Computed values

When Ga2TiO5 (C2/c) (-0.8% strain applied along the [010] axis) is calculated with GFN1-xTB (tight binding), the cell volume per atom is 10.0 Å³/atom.
When In2GaP3 (P3m1) is calculated with GFN1-xTB (tight binding), the cell volume per atom is 24.9 Å³/atom.
We ran GGA-PBE on hcp copper (-1.6% isotropic strain within the (0001) plane) and found that its cell volume per atom is 11.8 Å³/atom. Experimentally, unstrained Cu (Fm-3m) has a volume of 11.81 Å³/atom (diffraction).
When MgAgAs-type TiPtGe (+0.5% isotropic strain within the (111) plane) is calculated with PET-MAD-S 1.6 (machine-learned potential), the cell volume per atom is 17.7 Å³/atom.
When ordered Ta0.2Nb0.8N (Amm2) (+2.4% isotropic strain within the (010) plane) is calculated with MACE-MPA-0 (machine-learned potential), the cell volume per atom is 11.2 Å³/atom.
When LiPtF6 (R-3) (+1% uniaxial strain along [0001]) is calculated with GGA-PBE, the cell volume per atom is 13.3 Å³/atom.
When AgInCr2O8 (I-4) is calculated with GGA-PBE (remark: doubtful), the cell volume per atom is 11.9 Å³/atom.
We ran GGA-PBE on Sr2TiRuO6 (I4/m) (+2.4% isotropic strain within the (001) plane) and found that its cell volume per atom is 12.7 Å³/atom.
When ordered Sn0.5Si0.25Ge0.25Te2 (Imm2) is calculated with GGA-PBEsol, the cell volume per atom is 31.2 Å³/atom.
We ran GGA-PBE on cubic CsPbF3 (Pm-3m) (+0.75% biaxial strain in the (001) plane) and found that its cell volume per atom is 23.8 Å³/atom. In the lab, unstrained CsPbF3 (Pm-3m) shows a volume of 22.12 Å³/atom (diffraction).
We ran PET-OMat-S+D3(BJ) (machine-learned potential) on ordered W0.75Mo0.25Se2 (Pmm2) and found that its cell volume per atom is 19.9 Å³/atom.
When CoBr2 (P-3m1) (no spin) is calculated with rev-vdW-DF2, the cell volume per atom is 21.2 Å³/atom.
When Ba2FeNbO6 (P4/mmm) (-2% biaxial strain in the (001) plane) is calculated with GGA-PBEsol, the cell volume per atom is 12.9 Å³/atom.
When Pb3HfZrTiO9 (P3m1) (+1% biaxial strain in the (0001) plane) is calculated with PET-MAD-S 1.6 (machine-learned potential), the cell volume per atom is 14.0 Å³/atom.
We ran rev-vdW-DF2 on Mo3VS7Se (P3m1) (-1% isotropic strain within the (0001) plane) and found that its cell volume per atom is 17.7 Å³/atom.
We ran PET-OMat-S (machine-learned potential) on ScGa2Al3N6 (Cm) and found that its cell volume per atom is 11.6 Å³/atom.